Computed values

DFT (LDA) predicts that polar orthorhombic (Pca21) HfO2 with Al on 6.25% of the cation sites, Sc on 6.25% of the cation sites and compensating vacancies on 3.12% of the O sites (stress-free, one quasi-random Hf28Al2Sc2O62 cell) (remark: not checked against measurements) has a cell length a of 5.128 angstrom, a lattice constant b of 4.980 angstrom and a c lattice parameter of 4.995 angstrom.

DFT-r2SCAN gives YPb3 (Pm-3m) a cell length a of 4.861 angstrom. Experimentally, it has a = 4.814 Å (diffraction).

DFT-r2SCAN gives polar Pca2₁ ZrO₂ with cation-site fractions of 6.25% La and 6.25% Nb (film orientation (001), +2% biaxial strain, Zr₂₈La₂Nb₂O₆₄ simulation cell, one quasi-random structure) (remark: not checked against measurements) a cell length a of 5.418 angstrom, a lattice constant b of 5.211 angstrom and a c lattice parameter of 5.083 angstrom.

DFT-PBEsol gives ZnO in the flat-layer P6_3/mmc-type hexagonal structure (planarity imposed), 25% of cation sites occupied by Cd (fully relaxed, single Zn₃₆Cd₁₂O₄₈ SQS) (remark: not checked against measurements) a cell length a of 3.509 angstrom and a c lattice parameter of 4.584 angstrom.

DFT (LDA) predicts that wurtzite AlN with Mg on 16.7% of the cation sites and Ti on 16.7% of the cation sites ((0001) film at -2% biaxial strain, one quasi-random Al32Mg8Ti8N48 cell) (remark: not checked against measurements) has a cell length a of 3.105 angstrom and a c lattice parameter of 5.053 angstrom.

DFT-r2SCAN predicts that hexagonal niobium disilicide has a cell length a of 4.795 angstrom and a unit-cell parameter c of 6.582 angstrom. Measurements on it find a = 4.797 Å (hexagonal).

r2SCAN+rVV10 gives wurtzite AlN co-doped with Ca (16.7% of cation sites) and V (8.33% of cation sites) (fully relaxed, single Al₃₆Ca₈V₄N₄₈ SQS) (remark: not checked against measurements) a cell length a of 3.218 angstrom and a c lattice parameter of 5.097 angstrom.

DFT-r2SCAN predicts that wurtzite Al0.83Sc0.17N with Y on 12.5% of the cation sites (stress-free, one quasi-random Al34Sc8Y6N48 cell) (remark: not checked against measurements) has a cell length a of 3.282 angstrom and a c lattice parameter of 5.060 angstrom.

DFT-PBEsol gives GaN in the flat-layer P6_3/mmc-type hexagonal structure (planarity imposed), 8.33% of cation sites occupied by Sc (epitaxially strained to the (0001) plane of the wurtzite phase at 0% biaxial strain, single Ga₄₄Sc₄N₄₈ SQS) (remark: not checked against measurements) a cell length a of 3.210 angstrom and a c lattice parameter of 5.028 angstrom.

DFT-r2SCAN gives wz-ZnO with a cation-site Ca concentration of 33.3% (fully relaxed, single Zn₃₂Ca₁₆O₄₈ SQS) (remark: not checked against measurements) a cell length a of 3.432 angstrom and a c lattice parameter of 5.226 angstrom.

r2SCAN+rVV10 gives wurtzite GaN co-doped with Ca (8.33% of cation sites) and Hf (8.33% of cation sites) (film orientation (0001), -2% biaxial strain, Ga₄₀Ca₄Hf₄N₄₈ simulation cell, one quasi-random structure) (remark: not checked against measurements) a cell length a of 3.197 angstrom and a c lattice parameter of 5.300 angstrom.

DFT-PBEsol predicts that wurtzite GaN with Mg on 8.33% of the cation sites and Ti on 8.33% of the cation sites ((0001) film at -2% biaxial strain, one quasi-random Ga40Mg4Ti4N48 cell) (remark: not checked against measurements) has a cell length a of 3.145 angstrom and a c lattice parameter of 5.247 angstrom.